Simulation summary

- ordered In₀.₅Al₀.₅As₀.₅Sb₀.₅ in R3m, substitutional Ga on the In site (Ga_In), sublattice concentration 1/7: DFT (PBE) ΔE_sub -0.04 eV
- CdMg₂Ca₂O₅ in Immm: DFT (PBEsol) crystal density 4.513 g cm⁻³, mean nearest-neighbour (NN) spacing 2.199 Å, lattice constant a 3.176 Å, lattice constant b 4.593 Å, c-axis lattice parameter 16.20 Å, mean Mg–neighbor distance (6 nearest neighbors) 2.196 Å
- CdTe (cadmium telluride) in P3m1, neutral Te vacancy (V_Te), 36 atoms per supercell: DFT (PBEsol) average nearest-neighbor outward relaxation at the defect site -0.387 Å, maximum displacement of a host atom from its unrelaxed position 1.084 Å
- hcp Y in P63/mmc, (10-11) surface, 8.2 Å film: DFT (PBEsol) work function 3.21 eV; vs lab value: Y (P63/mmc): work function = 3.1 eV (photoelectric measurement)
- (110) monoclinic cobalt monogermanide surface, slab thickness = 7.1 Å: RPBE electronic density of states near the Fermi level (within about 0.2 eV) 0.753 states/eV per atom
- (110) NiMo surface in P4/mmm, slab thickness = 9.2 Å: DFT (PBEsol) specific surface energy 2.87 J m⁻²
- FeKSe₂ in C2, neutral Se vacancy (V_Se), 32 atoms per supercell: DFT (PBE) calculated widest DOS gap near the Fermi level EF 0.366 eV, calculated HOMO-LUMO gap 0.366 eV
- Ge₁₅P in R3̄m, near configuration: PET-OMat-S (machine-learned potential) pair interaction energy E_int (negative values indicate attraction) 0.528 eV
- BN (boron nitride), slab model of the (110) surface, roughly 9 Å in thickness, outermost B sites occupied by In: DFT (PBE) work function 4.06 eV
- HfZr2N3 in P-3m1: r2SCAN meta-GGA lattice constant a 3.223 Å, c-axis lattice parameter 15.86 Å
- SnSi₅C₆ in P3m1, substitutional N on the C site (N_C) (site 1 of 6), sublattice concentration 1/18: DFT (PBE) calculated widest DOS gap near the Fermi level EF 0.991 eV, calculated HOMO-LUMO gap 0.000 eV
- Ti in Cmmm, Hf substituting for Ti (14-fold site), under +3% of biaxial strain in the (10-10) plane, 2.78% Hf: r2SCAN+D3(BJ) electronic density of states near the Fermi level (within about 0.4 eV) 1.012 states/eV per atom
- (110) ordered Hf₀.₅Zr₀.₅O₂ surface in I4₁/a, slab thickness = 3.6 Å: DFT (PBEsol) calculated direct band gap 3.762 eV
- alpha-TiCl3 in R-3, sheet, 2 layers: rev-vdW-DF2 work function 5.38 eV
- rhombohedral lithium niobate in R3c, substitutional Pb on the Li site (Pb_Li), sublattice concentration 1/8: r2SCAN meta-GGA calculated widest DOS gap near the Fermi level EF 2.327 eV, calculated HOMO-LUMO gap 0.000 eV; vs lab value: undoped LiNbO3 (R3c): optical gap = 3.78 eV (single crystal, indirect, non-reduced crystal, optical absorption)
- ordered WS₁.₅Se₀.₅ in Cm, two-dimensional crystal, 2 layers thick: PBE+D3(BJ) (remark: doubtful) ionization energy 5.08 eV
- GeSi₂O₆ in C2, neutral O vacancy (V_O) (site 3 of 3), 36 atoms per supercell: PBE0@PBE calculated widest DOS gap near the Fermi level EF 7.102 eV, calculated HOMO-LUMO gap 7.102 eV
- AlPS₄ (aluminum thiophosphate) in I4̄, substitutional Ge on the P site (Ge_P), doped with 12.5% germanium: r2SCAN0 calculated widest DOS gap near the Fermi level EF 3.335 eV, cell spin magnetic moment 1 μ_B, largest local spin magnetic moment μ_spin 0.117 μ_B
- ZnTe (zinc telluride) in F4̄3m, (110)-oriented surface, slab thickness = 8.6 Å: LDA+U (remark: doubtful: it includes the strain energy of another functional's geometry) specific surface energy 0.45 J m⁻²; vs lab value: surface energy = 0.56 J/m² ((110) face, fracture energy, fracture experiments)
- HfO2, (001) film, about 10 Å thick, with Se for the outermost O: HSE06@PBE calculated direct band gap 3.589 eV
- HfZrNbN3 in C2, Ta substituting for Zr, 1 in 5: r2SCAN meta-GGA electronic density of states near the Fermi level (within about 0.4 eV) 0.306 states/eV per atom
- (110) rock-salt magnesium selenide surface in Fm3̄m, slab thickness = 5.8 Å: MACE-MPA-0+D3(BJ) (machine-learned potential) specific surface energy 1.00 J m⁻²
- C (carbon) in Fd3̄m, (111)-oriented surface, 6.2-Å-thick slab passivated with hydrogen: optB88-vdW ionization energy 3.92 eV
- hexagonal yttrium oxide in P3̄m1, substitutional Al on the Y site (Al_Y), sublattice concentration 1/18: DFT (PBE) lattice constant a 3.640 Å, c-axis lattice parameter 5.976 Å, ⟨dNN⟩ (dopant site, 7-fold coordination) 2.395 Å, relative variation of the volume per atom -0.341 %